Calculated properties

Within r2SCAN+rVV10 with HSE06 band edges, H$_{\mathrm{i}}$ in Ba$_{5}$Sb$_{4}$ (Cmce, orthorhombic) (in the growth that favours it most) is found to have a formation energy with Fermi level in mid gap of 1.15 eV.
Within r2SCAN meta-GGA, a (1 0 1)-oriented surface of AlY$_{5}$ (P4/mmm, tetragonal) (outermost layer Y, subsurface Y and YAl) is found to have a tensile surface stress averaged over directions of 0.9 N/m.
Within RPA+ on r2SCAN's orbitals, interstitial boron diffusion in garnet Al$_{5}$O$_{12}$Y$_{3}$ (+3 charge state) (remark: this method missed its lab check) is found to have a migration barrier (in all three dimensions) of 1.31 eV.
In experiments on Ba2O5W (Pnma), the band gap is 3.9 eV (powder, UV-vis diffuse reflectance). Within r2SCAN meta-GGA, Ba$_{2}$O$_{5}$W (Pnma, orthorhombic) is found to have a calculated least direct gap of 3.32 eV and a calculated band gap with spin-orbit coupling of 3.23 eV.